Calculated properties

Within HSE06 hybrid DFT, an ultrathin sheet of Al4TeSeSO is found to have a calculated band gap of 1.09 eV.
Within DFT (PBEsol), HfO2 in Pbca is found to have a calculated band gap of 4.02 eV. As measured, HfO2 (monoclinic, P21/c) has a band gap of 5.8 eV.
Within DFT (PBEsol), the (110) face of Ti3NbN4 in P4/mmm (8.6 Å slab) is found to have a calculated band gap of 0.00 eV.
The (11-20) face of In2NP in P3m1 (5.8 Å slab) was studied in HSE06 hybrid DFT, where its calculated band gap equals 1.28 eV.
The (001) face of Zr3CN2 in Immm (19.5 Å slab) was studied in DFT (PBEsol), where its calculated band gap equals 0.00 eV.
Within DFT (PBEsol), Sn2GeSiO8 in Pmmm is found to have a calculated band gap of 1.12 eV.
An ultrathin sheet of SnSSe in Cm (1L) was studied in r2SCAN+D3(BJ), where its calculated band gap equals 1.24 eV. When SnSSe (alloy, P-3m1) is measured, the band gap is 1.59 eV (nanostructure, diffuse reflectance).
Within DFT (PBEsol), YPtGa in P-62m is found to have a calculated band gap of 0.00 eV.
The (100) face of Pb7S6Se in C2/m (8.6 Å slab) was studied in HSE06@PBE, where its calculated band gap equals 1.17 eV.
Within DFT-LDA, MgPb in Pmma is found to have a calculated band gap of 0.00 eV.
Within HSE06@PBE, the (11-20) surface of wurtzite MgSe in P63mc (10.5 Å film) is found to have a calculated band gap of 3.75 eV. In experiments on bulk MgSe (zinc blende, F-43m), the band gap is 4.05 eV (300 K).
Within DFT (PBEsol), LiCa in P4/mmm is found to have a calculated band gap of 0.00 eV.
Within HSE06 hybrid DFT, Cd5HgSeTe5 in P1 is found to have a calculated band gap of 1.15 eV.
The (010) face of In5Sn in C2/m (5.1 Å slab) was studied in DFT (PBEsol), where its calculated band gap equals 0.00 eV.
Within DFT-LDA, the (10-11) face of GeBi2S2Te2 in R-3m (3.5 Å slab) (remark: doubtful) is found to have a calculated band gap of 0.00 eV.
Within DFT (PBEsol), ordered Cd0.5Hg0.5S0.25Se0.75 in Pm is found to have a calculated band gap of 0.00 eV.
An ultrathin sheet of As in Cmce (1L) was studied in r2SCAN+rVV10, where its calculated band gap equals 1.02 eV. As measured, bulk As (black arsenic, Cmce) has a band gap of 0.3 eV (direct, bulk).
Within PBE0@PBE, an ultrathin sheet of GaTeCl in Pnnm (1L) is found to have a calculated band gap of 3.78 eV.
The (001) surface of rock-salt SnTe in Fm-3m (15.7 Å film) was studied in DFT (PBEsol), where its calculated band gap equals 0.21 eV. As measured, bulk SnTe (NaCl type, Fm-3m) has a band gap of 0.18 eV (300 K).
AlB2-type NbB2 in P6/mmm was studied in WC, where its calculated band gap equals 0.00 eV. Experiment gives it a band gap of 0 eV (a metal, no gap).
The (110) face of ordered PbS0.5Se0.5 in P4/mmm (9.0 Å slab) was studied in HSE06@PBE, where its calculated band gap equals 1.25 eV. Experiment gives bulk PbS0.5Se0.5 (alloy, Fm-3m) a band gap of 0.33 eV (300 K).
Within DFT (PBEsol), the (010) face of LiTi2O4 in Imm2 (6.0 Å slab) is found to have a calculated band gap of 0.00 eV.
The (010) face of LiSbSe2 in Cm (11.2 Å slab) was studied in DFT (PBEsol), where its calculated band gap equals 0.20 eV.
Within SCAN, HfSi2N4 in P21/m is found to have a calculated band gap of 2.64 eV.
Within HSE06@PBE, a thin (11-20)-oriented layer of Cd2PCl (≈9-Å-thick layer with the outermost P substituted by Sb, indices in the ordered crystal's lattice basis) is found to have a calculated band gap of 1.46 eV.
GaP was studied in DFT-LDA, where its calculated band gap equals 1.44 eV. Measurements on GaP (F-43m) find a band gap of 2.25 eV (p-type).
Within HSE06@PBE, the (001) surface of Na4OBr2 in I4/mmm (21.8 Å film) is found to have a calculated band gap of 3.77 eV.
Within PBE0@PBE, La2YNbO7 in Ama2 is found to have a calculated band gap of 5.63 eV.
A sheet of MoSSe in P-3m1 (3 layers) was studied in revPBE, where its calculated band gap equals 0.75 eV. Experiment gives MoSSe (P3m1) a band gap of 1.96 eV (film, 1 layer, 13 K, scanning tunnelling spectroscopy).
An ultrathin sheet of AlSb in R-3m (1L) was studied in rev-vdW-DF2, where its calculated band gap equals 0.00 eV. When bulk AlSb (sphalerite, F-43m) is measured, the band gap is 1.58 eV (300 K, indirect).
A (111) film of Fe (about 8 Å thick, with Mn for the outermost Fe) was studied in WC (remark: doubtful), where its calculated band gap equals 0.00 eV.
Within revPBE+D3(BJ), SrGaGeH in P3m1 is found to have a calculated band gap of 0.51 eV.